DFT results

Crystal & Symmetry & Case & Method & Remark & Result & measured \\
\hline
SrBiFeMnO6 & R3 & - & PBE+U & - & highest spin magnetic moment among all atomic sites 4.156 μB & - \\
LiCrMn3O8 & P-1 & - & PBE+U & - & highest spin magnetic moment among all atomic sites 2.729 μB & - \\
Ti2CoCu & P4/mmm, tetragonal & - & PBE & doubtful & highest spin magnetic moment among all atomic sites 0.703 μB & - \\
FeNiBi2O8 & Imm2, orthorhombic & - & r2SCAN & - & highest spin magnetic moment among all atomic sites 3.870 μB & - \\
MoPtSe2Te2 & - & sheet, on the lattice of ZrPtSe2Te2 & HSE06 & - & highest spin magnetic moment among all atomic sites 2.003 μB & - \\
AgCrMn3O8 & C2/m, monoclinic & - & HSE06 & - & highest spin magnetic moment among all atomic sites 2.988 μB & - \\
CaYMn2O6 & Pmn21 & - & PBE+U & - & highest spin magnetic moment among all atomic sites 3.620 μB & - \\
MnFeF4 & P-4m2, tetragonal & - & PBE+U & - & highest spin magnetic moment among all atomic sites 4.680 μB & - \\
Li2CoTiO4 & C2/m, monoclinic & - & r2SCAN & - & highest spin magnetic moment among all atomic sites 2.554 μB & - \\
La3Mn5SnO14 & P321, trigonal & - & PBE+U & - & highest spin magnetic moment among all atomic sites 4.170 μB & - \\
AgScV2O6 & P4/mmm, tetragonal & - & PBE & doubtful & highest spin magnetic moment among all atomic sites 0.861 μB & - \\
Cr2TeO6 & P42/mnm & +1.5% biaxial strain in the (001) plane & HSE06 & not the ground state & highest spin magnetic moment among all atomic sites 2.897 μB & unstrained Cr2TeO6 (P42/mnm): ordered moment = 2.45 μB (powder, for Cr, 4.2 K, neutron diffraction) \\
K2Pd3CrO6 & R-3m, rhombohedral & - & PBE+U & - & highest spin magnetic moment among all atomic sites 2.930 μB & - \\
ordered In0.5Ga0.5FeO3 & P-3m1, trigonal & +1.5% biaxial strain in the (10-10) plane, other dimensions held & PBE & - & highest spin magnetic moment among all atomic sites 3.643 μB; total energy per atom referenced to zero strain 4.710 meV atom⁻¹; mean in-plane stress σ∥ (positive = tensile) 4.464 GPa & - \\
ordered TiCl1.5Br1.5 & - & sheet & r2SCAN & - & highest spin magnetic moment among all atomic sites 0.825 μB & - \\
TiBr3 & - & sheet, +0.75% biaxial strain in its plane & PBEsol & - & highest spin magnetic moment among all atomic sites 0.744 μB; total energy per atom referenced to zero strain 0.254 meV atom⁻¹; mean in-plane 2D stress (positive = tensile) 0.263 N/m & - \\
CdCrMnO4 & C2/c, monoclinic & +5.4% shear strain between [100] and [010] & AM05 & - & highest spin magnetic moment among all atomic sites 3.579 μB & - \\
Cr3Co3B & Fd-3m, cubic & - & PBE & - & highest spin magnetic moment among all atomic sites 0.000 μB & - \\
Sn2Re2SeTe7 & P3m1 & - & HSEsol & doubtful & highest spin magnetic moment among all atomic sites 0.488 μB & - \\
CoBr2 & - & sheet, +2.4% uniaxial strain along a shortest lattice vector, other dimensions held & revPBE & - & highest spin magnetic moment among all atomic sites 2.491 μB; total energy per atom referenced to zero strain -0.648 meV atom⁻¹; 2D uniaxial stress σ (positive in tension) 0.675 N/m & - \\
MnFe2O4 & F-43m, cubic & - & PBEsol & doubtful & highest spin magnetic moment among all atomic sites 3.243 μB & MnFe2O4 (spinel, Fd-3m): ordered moment = 4.6 μB (powder, for Mn, 4.2 K, mean over tetrahedral A site, about 81% Mn, rest Fe, neutron diffraction) \\
Gd2Ir12Sb7 & P-6 & - & PBE+U & - & highest spin magnetic moment among all atomic sites 6.900 μB & - \\
Sr2CoSi2O7 & P-421m & - & PBE+U & - & highest spin magnetic moment among all atomic sites 2.710 μB & ordered moment = 2.94 μB (single crystal, for Co, 2.3 K, single-crystal neutron diffraction) \\
LiLa3MnO7 & P21/m & - & r2SCAN & - & highest spin magnetic moment among all atomic sites 2.780 μB & - \\
bunsenite (NiO) & - & - & r2SCAN & not the ground state & highest spin magnetic moment among all atomic sites 1.693 μB & ordered moment = 2.2 μB (for Ni, 300 K, magnetic X-ray scattering) \\
Lu3Gd2Si3 & P63/mcm & - & PBE+U & - & highest spin magnetic moment among all atomic sites 6.990 μB & - \\
CeAg2Si2 & I4/mmm & - & RPBE & - & highest spin magnetic moment among all atomic sites 0.561 μB & ordered moment = 0.93 μB (for Ce) \\
ZnV2P4O14 & P-1, triclinic & - & PBE0 & - & highest spin magnetic moment among all atomic sites 1.887 μB & - \\
V2Sb3O8 & C2/c, monoclinic & - & PBE+U & - & highest spin magnetic moment among all atomic sites 1.550 μB & - \\
SrCoTeO2 & P4/mmm, tetragonal & - & PBE & - & highest spin magnetic moment among all atomic sites 1.993 μB & - \\
AuInCr4S8 & F-43m & - & HSEsol & - & highest spin magnetic moment among all atomic sites 2.798 μB & - \\
Ba2LaIrO6 & R-3, rhombohedral & - & HSEsol & - & highest spin magnetic moment among all atomic sites 1.280 μB & - \\